Computed values

r2SCAN+D3(BJ)-ATM predicts that KIrSe2 [P-3m1] has an effective mass of electrons of 0.38 m0.

PBEsol gives Rh2Sn3Pb [Fmm2, No. 42] (pressure: 12 GPa) (remark: without LO-TO splitting) a highest optical phonon frequency at Γ of 266 cm^-1.

r2SCAN+D3(BJ) gives ZrSe3 [P21/m, No. 11] ((001)-plane biaxial strain: +1.5%) a mean atomic volume of 24.5 Å^3/atom. When unstrained ZrSe3 (P21/m) is measured, the volume is 23.74 Å³/atom (diffraction).

HISS predicts that Cu2GeSe3 [Cc, No. 9] has a calculated band gap of 1.13 eV. Experimentally, it has a band gap of 0.81 eV (300 K, optical absorption edge).

vdW-DF2 gives CuAlSe2 [P42/m] a mean atomic volume of 30.0 Å^3/atom. As measured, CuAlSe2 (I-42d) has a volume of 21.54 Å³/atom (diffraction).

SOGGA11 predicts that TaRh2B4 [Immm, No. 71] (under uniaxial strain of -0.75% in the [001] direction) has a mean atomic volume of 9.7 Å^3/atom.

LDA gives KNaTe [P-62m, No. 189] (remark: doubtful: it includes the strain energy of another functional's geometry) a formation energy per atom of -1.00 eV per atom.

PET-OMat-S (machine-learned potential) predicts that KAgN2S6 [R3m, No. 160] has a formation energy per atom of 0.31 eV per atom.